{"formula": "monoclinic Cd3HgZn2Te6", "sg": "Cm, monoclinic", "case": "+3% (100) biaxial strain, out-of-plane dimension fixed", "xc": "HSE", "remark": "without LO-TO splitting", "highest optical phonon frequency at Γ [cm^-1]": 160}
{"formula": "trigonal Co2Al2Si", "sg": "P-3m1, trigonal", "case": "uniaxial strain ∥ [0001]: +2%, transverse dimensions constant", "xc": "MACE-MPA-0 (machine-learned potential)", "remark": "without LO-TO splitting", "highest optical phonon frequency at Γ [cm^-1]": 334}
{"formula": "tetragonal Nb7Pt", "sg": "P4/mmm, tetragonal", "xc": "SG4", "remark": "without LO-TO splitting", "highest optical phonon frequency at Γ [cm^-1]": 251}
{"formula": "orthorhombic Hf2Sn", "sg": "Cmmm, orthorhombic", "xc": "optB88-vdW", "remark": "without LO-TO splitting", "highest optical phonon frequency at Γ [cm^-1]": 164}
{"formula": "2H-silicon", "case": "+2% biaxial strain parallel to (11-20)", "xc": "spline MEAM (force field)", "remark": "without LO-TO splitting", "highest optical phonon frequency at Γ [cm^-1]": 490, "experimental value": "unstrained Si (4-layer polytype, P63/mmc): highest zone-centre phonon = 516 cm⁻¹ (powder, Raman at room temperature)"}
{"formula": "monoclinic tin sesquioxide (Sn2O3)", "sg": "C2/m, monoclinic", "xc": "rVV10", "remark": "without LO-TO splitting", "highest optical phonon frequency at Γ [cm^-1]": 612}
{"formula": "rhombohedral Zr2AlN", "sg": "R-3m, rhombohedral", "case": "constrained to the Zr2InN lattice", "xc": "GGA-PBEsol", "remark": "without LO-TO splitting", "highest optical phonon frequency at Γ [cm^-1]": 500}
{"formula": "In2GaBi3", "sg": "Cm", "xc": "GGA-PBEsol", "remark": "without LO-TO splitting", "highest optical phonon frequency at Γ [cm^-1]": 120}
{"formula": "BaAg2Ge2", "sg": "I4/mmm", "xc": "GGA-PBEsol", "remark": "without LO-TO splitting", "highest optical phonon frequency at Γ [cm^-1]": 195}
{"formula": "trigonal CdZn2O3", "sg": "P3m1, trigonal", "xc": "GGA-PBEsol", "remark": "without LO-TO splitting", "highest optical phonon frequency at Γ [cm^-1]": 559}
{"formula": "tetragonal BaSrCa2P2O", "sg": "I4mm, tetragonal", "case": "uniaxial strain ε = -0.5% along [001]", "xc": "HSE", "remark": "without LO-TO splitting", "highest optical phonon frequency at Γ [cm^-1]": 379}
{"formula": "cubic TaRuCu4", "sg": "F-43m, cubic", "xc": "GGA-PBEsol", "remark": "without LO-TO splitting", "highest optical phonon frequency at Γ [cm^-1]": 405}
{"formula": "orthorhombic Sn5Si3", "sg": "Amm2, orthorhombic", "xc": "GFN1-xTB (tight binding)", "remark": "without LO-TO splitting", "highest optical phonon frequency at Γ [cm^-1]": 435}
{"formula": "orthorhombic Ni2S", "sg": "Cmcm, orthorhombic", "xc": "r2SCAN+rVV10", "remark": "without LO-TO splitting", "highest optical phonon frequency at Γ [cm^-1]": 371}
{"formula": "HfSnO", "sg": "P3m1", "xc": "MACE-MPA-0 (machine-learned potential)", "remark": "doubtful: it relaxed to a cell whose proportions differ from the given one's by over 8%; without LO-TO splitting", "highest optical phonon frequency at Γ [cm^-1]": 311}
{"formula": "tetragonal V2Sn", "sg": "I4/mmm, tetragonal", "case": "+1% biaxial strain parallel to (100)", "xc": "r²SCAN", "remark": "without LO-TO splitting", "highest optical phonon frequency at Γ [cm^-1]": 277}
{"formula": "GaAl4PSb4", "sg": "R3m", "case": "+3% biaxial strain in the (0001) plane", "xc": "r²SCAN", "remark": "without LO-TO splitting", "highest optical phonon frequency at Γ [cm^-1]": 416}
{"formula": "orthorhombic Mg2ZnO3", "sg": "Immm, orthorhombic", "case": "strained +1.2% in shear between [010] and [100]", "xc": "GGA-PBEsol", "remark": "without LO-TO splitting", "highest optical phonon frequency at Γ [cm^-1]": 489}
{"formula": "rhombohedral cesium hexafluoroosmate(V) (CsOsF6)", "sg": "R-3, rhombohedral", "case": "uniaxial strain ∥ [1-100]: +3%, transverse dimensions constant", "xc": "HSE", "remark": "without LO-TO splitting", "highest optical phonon frequency at Γ [cm^-1]": 691}
{"formula": "rhombohedral MgZn4SSe4", "sg": "R3m, rhombohedral", "xc": "GGA-PBEsol", "remark": "without LO-TO splitting", "highest optical phonon frequency at Γ [cm^-1]": 335}
{"formula": "tetragonal SnSi7C8", "sg": "P-4m2, tetragonal", "xc": "PET-OMAD-S+D3(BJ) (machine-learned potential)", "remark": "without LO-TO splitting", "highest optical phonon frequency at Γ [cm^-1]": 890}
{"formula": "Cs3Li3Bi2", "sg": "R-3m", "xc": "r2SCAN+D3(BJ)-ATM", "remark": "without LO-TO splitting", "highest optical phonon frequency at Γ [cm^-1]": 432}
{"formula": "MgSnO3", "sg": "P21/m", "case": "-2.4% uniaxial strain along [010]", "xc": "LDA", "remark": "without LO-TO splitting", "highest optical phonon frequency at Γ [cm^-1]": 722}
{"formula": "SiP", "sg": "R-3m", "xc": "rev-vdW-DF2", "remark": "without LO-TO splitting", "highest optical phonon frequency at Γ [cm^-1]": 543, "experimental value": "SiP (Cmc21): highest zone-centre phonon = 554 cm⁻¹ (polarised Raman)"}
{"formula": "trigonal LaAgCdSb2", "sg": "P3m1, trigonal", "case": "strained +4.5% in shear between [11-20] and [1-100]", "xc": "SevenNet-0 (machine-learned potential)", "remark": "without LO-TO splitting", "highest optical phonon frequency at Γ [cm^-1]": 136}
{"formula": "cubic RhRuAl2", "sg": "Fm-3m, cubic", "xc": "r²SCAN", "remark": "without LO-TO splitting", "highest optical phonon frequency at Γ [cm^-1]": 346}
{"formula": "tetragonal Ba2P", "sg": "I4/mmm, tetragonal", "case": "constrained to the Ba2As lattice", "xc": "GGA-PBEsol", "remark": "without LO-TO splitting", "highest optical phonon frequency at Γ [cm^-1]": 201}
{"formula": "tetragonal aluminum niobate (AlNbO4)", "sg": "I-4m2, tetragonal", "case": "+2% biaxial strain parallel to (001)", "xc": "GGA-PBEsol", "remark": "without LO-TO splitting", "highest optical phonon frequency at Γ [cm^-1]": 645}
{"formula": "hexagonal aluminum antimonide (AlSb)", "sg": "P63/mmc, hexagonal", "case": "+2% (0001) biaxial strain, out-of-plane dimension fixed", "xc": "GGA-PBEsol", "remark": "without LO-TO splitting", "highest optical phonon frequency at Γ [cm^-1]": 281, "experimental value": "unstrained AlSb (F-43m): highest zone-centre phonon = 319 cm⁻¹ (infrared reststrahlen reflectivity)"}
{"formula": "orthorhombic HfNb2Mo3", "sg": "Cmmm, orthorhombic", "case": "constrained to the TiNb2Mo3 lattice", "xc": "GGA-PBEsol", "remark": "without LO-TO splitting", "highest optical phonon frequency at Γ [cm^-1]": 254}
{"formula": "tetragonal PdAuIn2", "sg": "P4/mmm, tetragonal", "case": "at p = 10 GPa", "xc": "HSE", "remark": "without LO-TO splitting", "highest optical phonon frequency at Γ [cm^-1]": 173}
{"formula": "orthorhombic MgHf2O5", "sg": "Cmcm, orthorhombic", "xc": "r²SCAN", "remark": "without LO-TO splitting", "highest optical phonon frequency at Γ [cm^-1]": 746}